Computed values

With PBEsol, we obtain for Ga3PSb2 [I-4m2] (remark: doubtful: the gap is so narrow that the bands may be crossed or inverted) a theoretical smallest direct gap of 0.069 eV. With GW (G0W0 from r²SCAN), we obtain for sphalerite (ZnS) ((110)-plane biaxial strain: +1.6%, cell clamped out of plane) a theoretical smallest direct gap of 3.394 eV. In the lab, unstrained ZnS (β, F-43m) shows a band gap of 3.6 eV (0 K). Calculations on RbPbTlBr6 [P312] (+0.75% biaxial strain parallel to (11-20)) with evGW0@r²SCAN yield a theoretical smallest direct gap of 3.895 eV. Calculations on SnGeSe4 [C2/m] (+1.5% biaxial strain in the (100) plane, other dimensions held) with N12-SX yield a theoretical smallest direct gap of 1.051 eV. Calculations on ScIn2AlN4 [R3m] with vdW-DF3-opt1 yield a theoretical smallest direct gap of 1.673 eV. With DD-r²SCANH, we obtain for Ba2LaTaO6 [I4/m] a theoretical smallest direct gap of 6.166 eV. With evGW0@r²SCAN, we obtain for SiO2 [C2] (-0.8% biaxial strain parallel to (010)) a theoretical smallest direct gap of 9.224 eV. When unstrained SiO2 (P42/mnm) is measured, the optical gap is 8.75 eV (single crystal, 290 K, optical absorption threshold). Calculations on Na2TlInCl4 [P2/m] with HSE06 yield a theoretical smallest direct gap of 3.843 eV.